Calculated properties

antifluorite Na₂Se by HSE06 hybrid DFT -> computed electronic band gap 3.02 eV
tetragonal Al₂GaP₂As (I-4m2) by DFT (PBEsol) -> average volume per atom 21.1 A^3/atom
GaAs, ε_biax = -4.5% in the (001) plane by DFT (PBEsol) -> bulk modulus K 87 GPa [experiment: unstrained GaAs (F-43m): bulk modulus 75.3 GPa (298 K, adiabatic)]
trigonal SrMg₂Sb₂ (P-3m1), ε_biax = +2% in the (0001) plane by PET-OMat-S+D3(BJ) (machine-learned potential) -> average volume per atom 30.2 A^3/atom [experiment: unstrained SrMg2Sb2 (P-3m1): volume 29.96 Å³/atom (diffraction)]